First-principles data

crystal  space group  system  method  volume [Å3/atom]  experiment
Au2Al  P-62m  -  optB88-vdW  17.1  -
MgSc₃Ag₂  P4/mmm  -  TPSS  20.9  -
CaZnSi  Cmcm  -  PBEsol  20.4  -
Co2As2O7  C2/m  at 15 GPa  HSE06  10.7  Co2As2O7 (P-1) at ambient pressure: volume = 11.81 Å³/atom (295 K, diffraction)
BaMg₃Te₄  P4/mmm  -  r2SCAN+D4  31.3  -
kesterite copper zinc silicon sulfide  -  -  r2SCAN  17.9  Cu2ZnSiS4 (Pmn21): volume = 18.26 Å³/atom (296 K, diffraction)
Y2RuMg  P4/mmm  -  OFR2  23.5  -
ScInY₂N₄  C2/m  -  PET-OMat-S (machine-learned potential)  13.5  -
Ti4WNi3  P4/mmm  -  vdW-DF3-opt2  13.9  -
NiGe (nickel germanide)  P2₁3  -  PBEsol  12.6  NiGe (Pnma): volume = 13.40 Å³/atom (diffraction)
Ba₂SbCl  R3̄m  -  PET-OMAD-S (machine-learned potential)  38.6  -
Hf3SeS4Te  P1  -  rVV10  25.3  -